First-principles data

## RbKCl₂F₁₂ (R3̄, no. 148)
HSE06 hybrid DFT results
energy of mixing from KClF6 and RbClF6 in the R-3 structure: 0.569 meV/atom

## Mo₃ScCo₈ (P1̄, no. 2), middle pair
r²SCAN+rVV10 results
remark: doubtful: it includes the strain energy of another functional's geometry
interaction energy of the pair (negative for attraction): -1.478 eV

## AuIn2 (Fm-3m), Hg substituting for Au, 1 in 8
PET-OMat-S (machine-learned potential) results
substitution energy: 1.03 eV

## KLuO₂ (P6₃/mmc, no. 194)
optPBE-vdW results
remark: doubtful: it includes the strain energy of another functional's geometry
formation energy: -3.00 eV/atom

## BiS2 (C2/m)
rev-vdW-DF2 results
calculated band gap: 0.97 eV
expt.: band gap 1.1 eV (monoclinic high-pressure phase, powder, UV-Vis-NIR spectroscopy)

## GaAlSb₂ (C222, no. 21), neutral gallium self-interstitial, 24-atom cell, from the pure elements
DFT (PBEsol) results
formation energy: 1.46 eV

## Zr₆Pb₂O (P4/mnc, no. 128), neutral lead vacancy, 36-atom cell
r²SCAN+rVV10 results
density of states within about 0.4 eV of the Fermi level: 0.769 states/eV per atom

## PbBi2Te3Se (Pm)
mBEEF results
remark: doubtful: it includes the strain energy of another functional's geometry
formation energy: -0.28 eV/atom

## BeZn3S4 (I-42m), Hg substituting for Zn (site 1 of 2), 1 in 15
r²SCANh+SOC results
calculated widest gap near the Fermi level: 3.657 eV
calculated gap between filled and empty levels: 3.657 eV

## post-perovskite MgGeO3 (Cmcm), Hf substituting for Mg, 1 in 6
SevenNet-0 (machine-learned potential) results
substitution energy: -1.55 eV

## BeCdO₂ (I4̄2d, no. 122), (110) surface plane, 8.2 Å film
TASK results
electron affinity: 2.80 eV

## In₄Ga₂AlP₇ (R3m, no. 160), neutral aluminum on the gallium site (site 1 of 2), 42-atom cell, from the pure elements
DFT-LDA results
remark: doubtful: it includes the strain energy of another functional's geometry
formation energy: -0.47 eV